monoclinic K2Mn2O3 (P21/c) by PBE+U -> volume 16.8 Å³ per atom
hexagonal AgO3Y (P63cm), at 4 GPa by PBE -> volume 13.6 Å³ per atom
rhombohedral Ga3O7P (R3m), +2% biaxial strain in the (0001) plane by GFN1-xTB (tight binding) -> volume 12.2 Å³ per atom; vs measured: unstrained Ga3O7P (R3m): volume 11.06 Å³/atom (293 K, diffraction)
hexagonal GaInLu2O6 (P-6m2) by PBE -> volume 13.4 Å³ per atom
cubic CCaNi3 (Pm-3m) by PBE -> volume 12.4 Å³ per atom
CoGe2 (Cmce), at 4 GPa by PET-OMAD-S (machine-learned potential) -> volume 13.6 Å³ per atom
Ba2SrTi3O9 (Cmm2), -1.2% biaxial strain in the (010) plane by rigid-ion Morse (force field) (remark: doubtful) -> volume 12.4 Å³ per atom
cubic FLi (Fm-3m), at 7.5 GPa by PET-OMat-S (machine-learned potential) -> volume 7.6 Å³ per atom; vs measured: FLi (Fm-3m) at ambient pressure: volume 8.17 Å³/atom (diffraction)
tetragonal FeGe3La (I4mm) by LDA -> volume 17.9 Å³ per atom; vs measured: volume 19.01 Å³/atom (295 K, diffraction)
monoclinic O4TiV (P21/c) by LDA -> volume 9.8 Å³ per atom
HfAg (P4/nmm) by PBEsol -> volume 18.7 Å³ per atom
trigonal S3SeZn4 (P3m1) by PBE -> volume 21.1 Å³ per atom
C49 TiSi2 (Cmcm), +0.5% biaxial strain in the (010) plane by PBE -> volume 14.4 Å³ per atom; vs measured: unstrained TiSi2 (Fddd): volume 14.14 Å³/atom (diffraction)
LiScS2 (P-6m2) by LDA -> volume 19.9 Å³ per atom
rhombohedral NaSeTeTi (R3m), at 8 GPa by MACE-MPA-0 (machine-learned potential) -> volume 20.8 Å³ per atom
PtNi2Al3 (Fmm2), +1.2% uniaxial strain along [100] by CHGNet 0.3.0 (machine-learned potential) -> volume 13.7 Å³ per atom
orthorhombic GeLaPt2Si (Pmm2), +1.5% biaxial strain in the (100) plane by PBE -> volume 19.7 Å³ per atom
tetragonal O2PbSTi (P4mm), at 20 GPa by PET-MAD-S 1.6 (machine-learned potential) -> volume 13.8 Å³ per atom
Si3GeSn2 (I-4m2), at 1 GPa by GFN1-xTB (tight binding) -> volume 25.4 Å³ per atom
2H-AlN by r2SCAN -> volume 10.4 Å³ per atom; vs measured: volume 10.43 Å³/atom (diffraction)
orthorhombic Ir2O8RuW (Cmmm), -1% biaxial strain in the (100) plane by MACE-MPA-0 (machine-learned potential) -> volume 11.2 Å³ per atom
hexagonal Ge4Si2V6Zr (P6/mmm) by PBE -> volume 14.9 Å³ per atom
orthorhombic Cd3SeTe2 (Imm2), -0.75% biaxial strain in the (010) plane by r2SCAN -> volume 32.8 Å³ per atom
trigonal NaPSeTe (P3m1) by rSCAN -> volume 31.7 Å³ per atom
trigonal CdSeTe2Zn2 (P3m1) by PBEsol -> volume 28.0 Å³ per atom
monoclinic S5Se3Sn4 (Pm) by PBE+D3(BJ) -> volume 23.7 Å³ per atom
tetragonal Nb2Ta3 (I4/mmm) by PET-MAD-S 1.6 (machine-learned potential) -> volume 18.2 Å³ per atom
m-O2Zr by SevenNet-0 (machine-learned potential) -> volume 12.2 Å³ per atom; vs measured: volume 11.70 Å³/atom (diffraction)
B2 HfRu (Pm-3m) by PBEsol -> volume 16.5 Å³ per atom; vs measured: volume 16.77 Å³/atom (diffraction)
half-Heusler ScNiSb (F-43m) by PBEsol -> volume 18.3 Å³ per atom
MgSnN2 (R-3m) by PBE -> volume 11.5 Å³ per atom
monoclinic NiSi4Ta3 (Pm), -3% biaxial strain in the (001) plane by RPBE -> volume 15.0 Å³ per atom